LDA predicts that RuNiAl$_{2}$ (#65) has a V/N of 12.2 A^3/atom. vdW-DF2 gives scheelite-type ScVO4 (I41/a) a V/N of 11.2 A^3/atom. In experiments on ScVO4 (I41/amd), the volume is 11.72 Å³/atom (diffraction).